With r2SCAN+SOC, we obtain for tetragonal La₂MgP₂(100) surface (P4/mbm, no. 127) (film thickness 11.5 Å) (remark: doubtful: it includes the strain energy of another functional's geometry) a specific surface energy of 1.5 J m-2.
With r2SCAN, we obtain for neutral antisite Te on the Hg sublattice in rhombohedral MgHgTe₂ (R3m, no. 160) (calculated in a cell of 28 atoms) an average nearest-neighbor outward relaxation at the defect site of 0.198 angstrom and a largest atomic shift in the host crystal of 0.287 angstrom.
With HSE06, we obtain for triclinic Pb₁₀TeSSe₈ (P-1, no. 2) a volumetric mass density of 8.037 g/cm^3, an average nearest-neighbour interatomic distance of 3.049 angstrom, an a-axis length of 7.576 angstrom, a cell length b of 8.747 angstrom, a unit cell dimension c of 9.781 angstrom and an avg. distance from S to its 6 NNs of 3.034 angstrom.
Calculations on a neutral vacant Al site (site 2 of 5) in trigonal Al₁₀MoW (P312, no. 149) (36 atoms per supercell, pure elements as reference) with BEEF-vdW (remark: doubtful: it includes the strain energy of another functional's geometry) yield a formation energy of 2.0 eV.
Calculations on tetragonal Cs₅HF₄(110) surface (I4/m, no. 87) (film thickness 20.1 Å) with PBEsol yield an electron affinity (EA) of 0.6 eV.
With HSEsol, we obtain for a neutral vacant Fe site (6-fold site) in hexagonal Fe₅Gd (P6/mmm, no. 191) (calculated in a cell of 36 atoms) a DOS within ~0.4 eV of EF of 0.480 states/eV per atom, a DOS spin polarization near EF of -52.18 %, a net spin magnetization integrated over the cell of 30.65 Bohr magnetons and a largest on-site spin moment of 7.552 Bohr magnetons.
With GFN1-xTB (tight binding), we obtain for a neutral vacant Mo site in orthorhombic Mo₂TiWSe₈ (Imm2, no. 44) (calculated in a cell of 24 atoms) a DOS within ~0.4 eV of EF of 0.619 states/eV per atom.
Calculations on tetragonal Zn₄AgBa₅ (P4/mmm, no. 123) with optB88-vdW yield a DOS within ~0.2 eV of EF of 0.785 states/eV per atom.
With r2SCAN, we obtain for monoclinic VZrNb₂B₃ (Cm, no. 8) a formation energy from the elements of -0.4 eV atom⁻¹.
With LDA, we obtain for orthorhombic CsPSSe₂(110) surface (Immm, no. 71) (film thickness 22.7 Å) an E_vac − E_VBM of 4.8 eV.
Calculations on P substituting for Ge in stannite Cu2HgGeS4 (I-42m) (1 in 4) with PBEsol yield a substitutional energy of 1.4 eV.
Calculations on cubic InCo₄O₈(001) surface (F-43m, no. 216) (film thickness 12.2 Å) with BEEF-vdW (remark: doubtful) yield a WF of 5.9 eV.
With PBEsol, we obtain for orthorhombic CuPSe(001) surface (Pnma, no. 62) (film thickness 5.4 Å) a WF of 4.9 eV.
With HISS, we obtain for trigonal RuCrMo₂N₄(10-10) surface (P-3m1, no. 164) (film thickness 9.7 Å) (remark: doubtful) a WF of 5.0 eV.
With PBEsol, we obtain for monoclinic BaSiSe₃(001) surface (C2/m, no. 12) (film thickness 21.3 Å) an electron affinity (EA) of 2.7 eV.
With SevenNet-l3i5 (machine-learned potential), we obtain for tetragonal SnPd₄Mg₅ (P4/mmm, no. 123) a modulus of rigidity (Hill average) of 14.00 GPa, an aggregate Young's modulus Y (VRH) of 39.74 GPa, a C11 of 91.69 GPa, a C12 of 77.14 GPa, a C13 of 76.93 GPa and a C33 of 90.94 GPa.
With BEEF-vdW, we obtain for neutral antisite Sr on the In sublattice in cubic InPd₄Sr (F-43m, no. 216) (24 atoms per supercell, pure elements as reference) a formation energy of -0.8 eV.
With SevenNet-0 (machine-learned potential), we obtain for Heusler GaCo₂V a V/N of 12 Å³/atom. In experiments on it, the volume is 12.08 Å³/atom (diffraction).
Calculations on the (001) surface of YCoAl2 (Cmcm) (14.0 Å film) with r2SCAN yield a WF of 4.0 eV.
With optPBE-vdW, we obtain for orthorhombic NiPt₅As (Pmmm, no. 47) a DOS within ~0.4 eV of EF of 1.107 states/eV per atom and a largest on-site spin moment of 0.647 Bohr magnetons.
With HSE06, we obtain for tetragonal Y₃Mg₄Sr (P4/mmm, no. 123) a DOS within ~0.4 eV of EF of 0.788 states/eV per atom.
Calculations on a neutral vacant Sr site in rock-salt SrS (calculated in a cell of 32 atoms) with MS0 yield a net spin magnetization integrated over the cell of 2 Bohr magnetons and a largest on-site spin moment of 0.165 Bohr magnetons.
With HSE06, we obtain for monoclinic Zn₂HgTe₃(010) surface (Cc, no. 9) (film thickness 19.8 Å) an E_vac − E_VBM of 5.5 eV.
With rVV10, we obtain for monoclinic MgGe₂I₆ (C2/m, no. 12) a V/N of 36 Å³/atom.
With HSEsol, we obtain for tetragonal Ga₄Zn₃PdBa₂ (P-4m2, no. 115) a DOS within ~0.4 eV of EF of 0.394 states/eV per atom.
Calculations on monoclinic CoRh₂Ir₈(100) surface (C2/m, no. 12) (film thickness 13.2 Å) with r2SCAN yield an average nearest-neighbour interatomic distance of 2.624 angstrom, a separation of the film's two opposite outermost atomic planes of 12.43 angstrom and a closest atom–atom distance of 2.564 angstrom.
With r2SCAN, we obtain for orthorhombic PtRh₂ (Pnma, no. 62) a V/N of 14 Å³/atom.
With HSE06, we obtain for cubic Ga₃CoSc (Pm-3m, no. 221) a DOS within ~0.4 eV of EF of 0.298 states/eV per atom.
With PBEsol, we obtain for rhombohedral BiZnK₂Cs₂Sb (R3m, no. 160) a V/N of 47 Å³/atom.
Calculations on a Zr atom occupying a Ti lattice site in tetragonal Ti₂Te (I4/mmm, no. 139) (site fraction 1/18) with r2SCAN yield a DOS within ~0.4 eV of EF of 0.813 states/eV per atom.
With HSE06, we obtain for a Mo atom occupying a Nb lattice site in monoclinic Al₉WNbTi (Cm, no. 8) (site fraction 1/5) a substitutional energy of 0.6 eV.
With r2SCAN, we obtain for tetragonal ZnAg₂GeTe₄ (I-42m, no. 121) a DOS within ~0.4 eV of EF of 0.148 states/eV per atom.